Simulation summary

TlH$_{3}$As$_{4}$O$_{12}$ (space group #1) was studied in r²SCAN, where its K/G equals 1.83, its longitudinal acoustic velocity equals 3.40 km s⁻¹, its transverse elastic wave velocity v$_{t}$ equals 1.91 km s⁻¹, its average sound velocity equals 2.13 km s⁻¹, its T$_{D}$ equals 272 K and its minimum lattice contribution to the thermal conductivity equals 0.74 W m-1 K-1.

Within r²SCAN, ZrRuAl$_{5}$ (space group #123) (remark: metallic, and in good metals electrons carry most of the heat) is found to have a K/G of 1.55, a longitudinal acoustic velocity of 7.01 km s⁻¹, a transverse elastic wave velocity v$_{t}$ of 4.13 km s⁻¹, an average sound velocity of 4.57 km s⁻¹, a T$_{D}$ of 531 K and a minimum lattice contribution to the thermal conductivity of 1.3 W m-1 K-1.

Within r2SCAN+rVV10, Y$_{5}$Sb$_{4}$Te (space group #87) (remark: metallic, and in good metals electrons carry most of the heat) is found to have a K/G of 1.59, a longitudinal acoustic velocity of 4.53 km s⁻¹, a transverse elastic wave velocity v$_{t}$ of 2.65 km s⁻¹, an average sound velocity of 2.94 km s⁻¹, a T$_{D}$ of 283 K and a minimum lattice contribution to the thermal conductivity of 0.57 W m-1 K-1.

Within r²SCAN, Y$_{5}$Ru$_{4}$Rh (space group #123) (remark: metallic, and in good metals electrons carry most of the heat) is found to have a K/G of 2.38, a longitudinal acoustic velocity of 4.79 km s⁻¹, a transverse elastic wave velocity v$_{t}$ of 2.48 km s⁻¹, an average sound velocity of 2.78 km s⁻¹, a T$_{D}$ of 307 K and a minimum lattice contribution to the thermal conductivity of 0.75 W m-1 K-1.

orthorhombic perovskite NaOsO$_{3}$ was studied in r²SCAN, where its K/G equals 1.69, its longitudinal acoustic velocity equals 6.11 km s⁻¹, its transverse elastic wave velocity v$_{t}$ equals 3.51 km s⁻¹, its average sound velocity equals 3.90 km s⁻¹, its T$_{D}$ equals 525 K and its minimum lattice contribution to the thermal conductivity equals 1.5 W m-1 K-1. When NaOsO3 (Pnma) is measured, the Debye temperature is 462.4 K (powder, calorimetric, relaxation calorimetry).

Zr5IrCu4 (space group P4/mmm) was studied in r²SCAN (remark: metallic, and in good metals electrons carry most of the heat), where its K/G equals 3.64, its longitudinal acoustic velocity equals 4.67 km s⁻¹, its transverse elastic wave velocity v$_{t}$ equals 2.09 km s⁻¹, its average sound velocity equals 2.36 km s⁻¹, its T$_{D}$ equals 271 K and its minimum lattice contribution to the thermal conductivity equals 0.73 W m-1 K-1.

Within r2SCAN+rVV10, CsDyZnSe3 (space group Cmcm) is found to have a K/G of 1.52, a longitudinal acoustic velocity of 3.15 km s⁻¹, a transverse elastic wave velocity v$_{t}$ of 1.87 km s⁻¹, an average sound velocity of 2.07 km s⁻¹, a T$_{D}$ of 199 K and a minimum lattice contribution to the thermal conductivity of 0.40 W m-1 K-1.

Y$_{3}$AgIn$_{5}$ (space group #189) was studied in r²SCAN (remark: metallic, and in good metals electrons carry most of the heat), where its K/G equals 2.16, its longitudinal acoustic velocity equals 3.95 km s⁻¹, its transverse elastic wave velocity v$_{t}$ equals 2.11 km s⁻¹, its average sound velocity equals 2.36 km s⁻¹, its T$_{D}$ equals 241 K and its minimum lattice contribution to the thermal conductivity equals 0.54 W m-1 K-1.

CoGeAs (space group #14) was studied in r²SCAN (remark: metallic, and in good metals electrons carry most of the heat), where its K/G equals 1.73, its longitudinal acoustic velocity equals 5.51 km s⁻¹, its transverse elastic wave velocity v$_{t}$ equals 3.15 km s⁻¹, its average sound velocity equals 3.50 km s⁻¹, its T$_{D}$ equals 422 K and its minimum lattice contribution to the thermal conductivity equals 1.1 W m-1 K-1.

Sc$_{6}$Pt$_{5}$ (space group #71) was studied in r²SCAN (remark: metallic, and in good metals electrons carry most of the heat), where its K/G equals 3.03, its longitudinal acoustic velocity equals 4.25 km s⁻¹, its transverse elastic wave velocity v$_{t}$ equals 2.04 km s⁻¹, its average sound velocity equals 2.29 km s⁻¹, its T$_{D}$ equals 256 K and its minimum lattice contribution to the thermal conductivity equals 0.65 W m-1 K-1.

Sr$_{2}$Zn$_{3}$AlSn$_{4}$ (space group #115) was studied in r²SCAN (remark: metallic, and in good metals electrons carry most of the heat), where its K/G equals 2.45, its longitudinal acoustic velocity equals 3.74 km s⁻¹, its transverse elastic wave velocity v$_{t}$ equals 1.92 km s⁻¹, its average sound velocity equals 2.15 km s⁻¹, its T$_{D}$ equals 220 K and its minimum lattice contribution to the thermal conductivity equals 0.50 W m-1 K-1.

Within r2SCAN+rVV10, Ag2AsPSe4 (space group P1) is found to have a K/G of 2.47, a longitudinal acoustic velocity of 2.57 km s⁻¹, a transverse elastic wave velocity v$_{t}$ of 1.32 km s⁻¹, an average sound velocity of 1.48 km s⁻¹, a T$_{D}$ of 149 K and a minimum lattice contribution to the thermal conductivity of 0.33 W m-1 K-1.

Within r²SCAN, LaNi$_{2}$Si$_{2}$ (space group #129) (remark: metallic, and in good metals electrons carry most of the heat) is found to have a K/G of 2.03, a longitudinal acoustic velocity of 5.75 km s⁻¹, a transverse elastic wave velocity v$_{t}$ of 3.13 km s⁻¹, an average sound velocity of 3.49 km s⁻¹, a T$_{D}$ of 412 K and a minimum lattice contribution to the thermal conductivity of 1.0 W m-1 K-1.

NiFe$_{2}$Se$_{4}$ (space group #12) was studied in r²SCAN (remark: metallic, and in good metals electrons carry most of the heat), where its K/G equals 1.78, its longitudinal acoustic velocity equals 3.79 km s⁻¹, its transverse elastic wave velocity v$_{t}$ equals 2.15 km s⁻¹, its average sound velocity equals 2.39 km s⁻¹, its T$_{D}$ equals 270 K and its minimum lattice contribution to the thermal conductivity equals 0.65 W m-1 K-1.

Within r²SCAN, LaPdGa$_{2}$ (space group #65) (remark: metallic, and in good metals electrons carry most of the heat) is found to have a K/G of 2.04, a longitudinal acoustic velocity of 4.47 km s⁻¹, a transverse elastic wave velocity v$_{t}$ of 2.43 km s⁻¹, an average sound velocity of 2.71 km s⁻¹, a T$_{D}$ of 291 K and a minimum lattice contribution to the thermal conductivity of 0.68 W m-1 K-1.

Within r²SCAN, YOS (space group #64) is found to have a K/G of 2.03, a longitudinal acoustic velocity of 6.30 km s⁻¹, a transverse elastic wave velocity v$_{t}$ of 3.44 km s⁻¹, an average sound velocity of 3.83 km s⁻¹, a T$_{D}$ of 447 K and a minimum lattice contribution to the thermal conductivity of 1.1 W m-1 K-1.